crystal; symmetry; system; method; remark; result; experiment
AlCd3GaO8Sn; Cm; -; GGA-PBE; -; mean atomic volume 13.1 Å3/atom; -
NbNiSi; F-43m; -; GGA-PBE; -; "mean density of states in a window of roughly ±0.2 eV centred on EF 0.921 states/eV per atom; Fermi-surface average of vF 3.160 10⁵ m/s"; -
MnS2 (manganese disulphide); Pnnm; under uniaxial strain of +1.5% in the [100] direction, other dimensions fixed; GGA-PBEsol; -; "average distance from each atom to its closest neighbor 2.214 Å; shortest bond length from S to its first coordination sphere 2.214 Å; distance from sulfur to the furthest atom in its first coordination sphere 2.355 Å"; -
CrN3NbV; P-62m; -; GGA-PBE; -; calculated band-gap energy 0.00 eV; -
LaAlGe (lanthanum aluminum germanide); I41md; uniaxial strain ε = +0.75% along [110]; PET-OMat-S (machine-learned potential); -; mean atomic volume 23.8 Å3/atom; unstrained LaAlGe (I41md): volume = 23.23 Å³/atom (diffraction)
BrSbSn2; P-6m2; at the lattice parameters of Sn2SbCl; LDA; doubtful: differences from other cells or methods may come from unequal k-meshes, smearings or other settings; elastic modulus C44 39.27 GPa; -
MoNb2S8W; Cm; (100)-plane biaxial strain: -3.6%, cell clamped out of plane; PBE+D3(BJ); -; "energy difference ΔE with respect to the unstrained lattice 41.90 meV atom⁻¹; avg. in-plane stress (+ = tension) -11.00 GPa"; -
Mo3W4; Fmm2; -; rSCAN; -; mean density of states in a window of roughly ±0.2 eV centred on EF 0.467 states/eV per atom; -
L10 MnGa; P4/mmm; -; GGA-PBE; -; net magnetic moment μ 1.23 Bohr magnetons per atom; -
Ag2AlLi; P4/mmm; biaxial ε∥ = +1.5%, (001) plane; BLYP; without LO-TO splitting; maximum zone-center phonon frequency (no LO-TO splitting) 296 cm-1; -
Cd5S4Se; Imm2; -; GGA-PBEsol; -; mean atomic volume 25.5 Å3/atom; -
CaCl2H2Na2; P4/mmm; -; PBE+D3(BJ); -; conduction-band effective mass 0.62 mₑ; -